First-principles data

When Ga<sub>3</sub>InN<sub>4</sub> (R3m, rhombohedral) is calculated with DFT (PBEsol) (remark: doubtful), the κ<sub>L</sub>,c(300 K) is 41.22 W/(m·K). Experiment gives In0.25Ga0.75N (alloy, P63mc) a thermal conductivity of 2.8 W/(m K) (film, 608 nm, 295 K, time-domain thermoreflectance).
When Zn<sub>2</sub>CdSe<sub>3</sub> (P3m1, trigonal) is calculated with DFT (PBEsol) (remark: doubtful), the κ<sub>L</sub>,c(300 K) is 4.305 W/(m·K).
When α-bismuth telluride is calculated with rVV10 (remark: doubtful), the κ<sub>L</sub>,c(300 K) is 0.819 W/(m·K). Experimentally, it has a thermal conductivity of 0.7 W/(m K) (along c, 300 K, lattice part).
We ran r2SCAN meta-GGA on Al<sub>3</sub>CuP<sub>2</sub>Se<sub>2</sub> (P-4m2, tetragonal) (remark: doubtful) and found that its κ<sub>L</sub>,c(300 K) is 4.729 W/(m·K).